* AuIn2Sn2 (space group Aea2, #41): GGA-PBE (remark: doubtful: it includes the strain energy of another functional's geometry) formation energy -0.08 eV per atom
* Fe3Sn (space group Fm-3m, #225): GGA-PBEsol formation energy 0.04 eV per atom
* Al3InPAs3 (space group Pmm2, #25): PET-OMAD-S (machine-learned potential) formation energy -0.39 eV per atom
* TaSi3C4 (space group P3m1, #156): GGA-PBE (remark: doubtful: it includes the strain energy of another functional's geometry) formation energy -0.05 eV per atom
* YCl (space group R-3m, #166): PET-OMat-S (machine-learned potential) (remark: doubtful: it includes the strain energy of another functional's geometry) formation energy -1.63 eV per atom
* In2Te2S (space group Cm, #8): r2SCAN+SOC (remark: doubtful: it includes the strain energy of another functional's geometry) formation energy -0.51 eV per atom
* BN (space group P-6m2, #187): DFT-LDA formation energy -1.51 eV per atom [observed: BN (phase not stated): formation enthalpy -254.4 kJ/mol (298 K)]
* MoN (space group P6_3/mmc, #194): GGA-PBE (remark: doubtful: it includes the strain energy of another functional's geometry) formation energy -0.60 eV per atom [observed: MoN (phase not stated): formation enthalpy -0.363 eV/atom]
* L10 AuAg (space group P4/mmm, #123): GGA-PBEsol (remark: doubtful: it includes the strain energy of another functional's geometry) formation energy -0.03 eV per atom [observed: Ag0.5Au0.5 (alloy, Fm-3m): formation enthalpy -0.95 kcal/mol (solid solution)]
* ordered W0.8Mo0.2N (space group Amm2, #38): WC formation energy -0.53 eV per atom
* Rh2CoNiTi3Al (space group Amm2, #38): PET-OMat-S (machine-learned potential) formation energy -0.62 eV per atom
* Sn2Si4C3Ge3 (space group Cm): GGA-PBEsol formation energy 0.44 eV per atom
* BiSb (space group R3m, #160): PET-MAD-S 1.6 (machine-learned potential) formation energy -0.02 eV per atom
* γ-InSe (space group R3m, #160): PBE+D3(BJ) formation energy -0.48 eV per atom [observed: formation enthalpy -118 kJ/mol (powder, 298 K, standard enthalpy from Barin's thermochemical tables)]
* Ga10AlInP10As2 (space group P1, #1): SevenNet-l3i5+D3(BJ) (machine-learned potential) formation energy -0.23 eV per atom
* GeSiCSn (space group Cm, #8): SevenNet-0 (machine-learned potential) formation energy 0.40 eV per atom
* PbGe3STe2Se (space group Pm, #6): rev-vdW-DF2 formation energy -0.24 eV per atom
* Ge7Si5 (space group P3m1): rSCAN formation energy 0.04 eV per atom
* GaAlO3 (space group Cc, #9): r2SCAN+rVV10 (remark: doubtful: it includes the strain energy of another functional's geometry) formation energy -2.62 eV per atom
* HfSnS4 (space group C2/m, #12): rSCAN (remark: doubtful: it includes the strain energy of another functional's geometry) formation energy -1.11 eV per atom
* Zn5S2Se2Te (space group Imm2, #44): GGA-PBEsol formation energy -0.65 eV per atom
* WTiTe4, sheet: r²SCAN (remark: doubtful: it includes the strain energy of another functional's geometry) formation energy -0.31 eV per atom
* Mg2SnBr6 (space group C2/m, #12), two-dimensional crystal, 1 layer: PBE+D3 (remark: doubtful: it includes the strain energy of another functional's geometry) formation energy -1.41 eV per atom
* Nb4CN2 (space group I-4m2, #119): PET-OMat-S (machine-learned potential) formation energy -0.82 eV per atom